Calculated properties

1. TiNiCu in I4mm: r²SCAN+DMFT at 600 K with a fixed double counting, paramagnetic band gap of the paramagnetic state from DMFT 0.0 eV, DMFT quasiparticle mass enhancement m*/mb 1.15, equal-time local moment from DMFT 1.592 μ_B, long-lived local magnetic moment (DMFT) 0.09 μ_B
2. cubic Co2FeGa in Fm-3m, cubic: r²SCAN+DMFT at 600 K with a fixed double counting, paramagnetic band gap of the paramagnetic state from DMFT 0.0 eV, largest unscreened (instantaneous) local moment along one axis within DMFT 2.82 μ_B, largest long-lived local moment of the paramagnet along a single axis from dynamical mean-field theory 2.61 μ_B [measured: band gap 0 eV (metallic, no gap)]
3. tetragonal Sr3Ru2O7 (bilayer strontium ruthenate) in I4/mmm, tetragonal, double counting: following, bands: r2scan, kelvin: 600: r²SCAN+DMFT at 600 K, paramagnetic band gap of the paramagnetic state from DMFT 0.0 eV, largest long-lived local moment of the paramagnet along a single axis from dynamical mean-field theory 1.16 μ_B, largest unscreened (instantaneous) local moment along one axis within DMFT 1.81 μ_B
4. tetragonal Si7Ti4Zn in I-4m2, tetragonal: r²SCAN+DMFT at 600 K with a fixed double counting, paramagnetic band gap of the paramagnetic state from DMFT 0.0 eV, DMFT quasiparticle mass enhancement m*/mb 1.10, Sommerfeld parameter γ per f.u. in dynamical mean-field theory (DMFT) 10.7 mJ/(mol K²), largest unscreened (instantaneous) local moment along one axis within DMFT 1.63 μ_B, largest long-lived local moment of the paramagnet along a single axis from dynamical mean-field theory 0.10 μ_B